Compound & Space group & System & Theory & Remark & Result & experimental value \\
\hline
CuCd2GaS4 & Pmn21 & on the lattice of CuCd2GaSe4 & GW (G0W0@r2SCAN) & - & calculated bandgap energy 0.9 eV & - \\
chalcopyrite CuAlSe2 & I-42d & +3% biaxial strain in the (100) plane, other dimensions held & HSE & - & mean NN distance 2.453 Å; min. Al–1NN distance 2.436 Å; maximum distance from Al to its first-shell neighbors 2.438 Å & - \\
Ga7N2P5 & #119 & ε_[001] = +2.25%, uniaxial & r²SCAN & - & lattice constant a 3.658 Å; unit-cell edge length c 36.73 Å; calculated density 4.534 g/cm^3; mean NN distance 2.222 Å; min. N–1NN distance 2.089 Å; maximum distance from N to its first-shell neighbors 2.089 Å & - \\
PbGeAl2F10 & C2 & on the lattice of PbGeGa2F10 & HSE & - & calculated bandgap energy 6.4 eV & - \\
V3Ni2Pt3Co & #44 & - & MACE-MPA-0 (machine-learned potential) & - & formation energy from the elements 0.0 eV atom⁻¹ & - \\
MoSe2 & P-3m1 & - & PET-OMAD-S (machine-learned potential) & doubtful: it includes the strain energy of another functional's geometry & formation energy from the elements -0.5 eV atom⁻¹ & MoSe2 (P63/mmc): formation enthalpy -234.2 kJ/mol (powder, 298.15 K, fluorine-combustion calorimetry) \\
Tl2AgRhCl6 & Fm-3m & - & SCAN & - & electron band mass 0.43 mₑ & - \\
TiZrSi & #62 & - & SOGGA & - & density of states N(E) averaged over approximately EF ± 0.4 eV 0.982 states/eV per atom & - \\
BaAg2ZnPb & Imm2 & - & HSE & - & formation energy from the elements -0.3 eV atom⁻¹ & - \\
Au12WMg3 & #123 & - & r²SCAN & - & average volume per atom 17 Å^3/atom & - \\
TaMoS4 & #187 & - & rev-vdW-DF2 & - & calculated density 6.028 g/cm^3; mean NN distance 2.443 Å; lattice constant a 3.245 Å; unit-cell edge length c 12.24 Å; mean Ta-site bond distance (CN = 6) 2.459 Å & - \\
wurtzite-derived Mg2PN3 & - & ε_[010] = +1.2%, uniaxial & HSE & - & maximum distance from P to its first-shell neighbors 1.682 Å; mean lateral strain ε_lat -0.393 % & - \\